When a 2D sheet of ZrSnSe4 (-2.4% biaxial strain in its plane) is calculated with r²SCAN, the density of states within about 0.2 eV of the Fermi energy is 0.132 states/eV per atom, the strain energy Es is 12.27 meV/atom and the average in-plane stress (tensile positive) is -2.040 N/m.
We ran r²SCAN on Ga2AlPAs2 (I-4m2) and found that its harmonic average of the effective mass of holes over crystal directions is 0.205 m_0.
We ran LDA on SnCdO2 (Cm) and found that its calculated lowest direct bandgap is 1.433 eV.
When Ta3Ag (Pm-3n) is calculated with PET-OMat-S (machine-learned potential), the volume per atom is 18 Å³/atom.
We ran PBE on MgZnW2O8 (P2) (+2% biaxial strain in the (001) plane) (remark: without LO-TO splitting) and found that its ω_max(Γ) is 862 cm^-1.
When La2FeTl10 (I4/mmm) is calculated with PBE, the magnetic moment is 0.0 μB/atom.
We ran PBEsol on BaHg2P2 (I4/mmm) and found that its mass density is 8.232 g/cm³, its mean NN distance is 2.712 Å, its cell length a is 4.470 Å, its c is 12.12 Å and its mean Hg-site bond distance (CN = 4) is 2.974 Å.
When silica (SiO2) (C2/c) is calculated with non-SCC DFTB (tight binding), the volume per atom is 14 Å³/atom. Measurements on SiO2 (P3221) find a volume of 12.57 Å³/atom (diffraction).
We ran MACE-MPA-0 (machine-learned potential) on NaLuZr2O6 (Fm-3m) and found that its formation energy from the elements is -2.9 eV atom⁻¹.
When NbCr2TiP4 (Pm) (at 6 GPa) is calculated with PBE, the calculated electronic band gap is 0.0 eV.
We ran PET-OMAD-S+D3(BJ) (machine-learned potential) on lanthanum copper oxysulfide (LaCuOS) (P4/nmm) and found that its volume per atom is 16 Å³/atom. In experiments on it, the volume is 17.00 Å³/atom (diffraction).
We ran PBE0@PBE on cadmium chloride (CdCl2) (Fm-3m) and found that its calculated lowest direct bandgap is 4.498 eV. In experiments on CdCl2 (R-3m), the band gap is 6.4 eV (single crystal, near-normal-incidence reflectance).
When CsAlSiO4 (P6_3) is calculated with PBEsol, the volume per atom is 16 Å³/atom. Experiment gives CsAlSiO4 (Pna21) a volume of 16.22 Å³/atom (diffraction).
When a 2D sheet of tin disulfide (SnS2) is calculated with rSCAN, the harmonic average of the effective mass of holes over crystal directions is 0.468 m_0.
We ran GFN1-xTB (tight binding) on a 2D sheet of ordered W0.5Mo0.5S2 (-0.75% biaxial strain in its plane) and found that its strain energy Es is 1.316 meV/atom and its average in-plane stress (tensile positive) is -0.951 N/m.
We ran rSCAN on ordered Mg0.375Zn0.25Cd0.375Se (Pm) and found that its harmonic average of the effective mass of holes over crystal directions is 0.412 m_0.
When titanium nitride (TiN) (-0.75% biaxial strain in the (001) plane) is calculated with r²SCAN+rVV10, the volume per atom is 9 Å³/atom. Experimentally, unstrained TiN (Fm-3m) has a volume of 9.51 Å³/atom (diffraction).
We ran PBEsol on CuPt-ordered In0.5Ga0.5Sb (R3m) (+2% biaxial strain in the (0001) plane) and found that its (0001) out-of-plane strain is -1.167 %.
When Li2FeO3 (Cmc21) (+1% biaxial strain in the (100) plane) is calculated with PBEsol, the electron effective mass is 4.03 m_0.
When trigonal cesium antimony bromide is calculated with PBE, the volume per atom is 41 Å³/atom. When Cs3Sb2Br9 (P-3m1) is measured, the volume is 37.80 Å³/atom (diffraction).
We ran PET-OMat-S (machine-learned potential) on ordered Sn0.5Ge0.5Se (R-3m) (+1.2% uniaxial strain along [11-20]) and found that its minimum optical phonon frequency ω_min at the Γ point (imaginary modes negative) is -84.98 cm^-1.
When Ca3PBi (Pm-3m) is calculated with HSEsol, the calculated lowest direct bandgap is 0.620 eV.
We ran PBEsol on wurtzite zinc sulphide (P6_3mc) (remark: without LO-TO splitting) and found that its ω_max(Γ) is 336 cm^-1. In experiments on ZnS (F-43m), the highest zone-centre phonon is 277 cm⁻¹ (Raman scattering at room temperature).
We ran r²SCAN on Ti5RuAlC3 (R3m) and found that its density of states within about 0.2 eV of the Fermi energy is 0.425 states/eV per atom.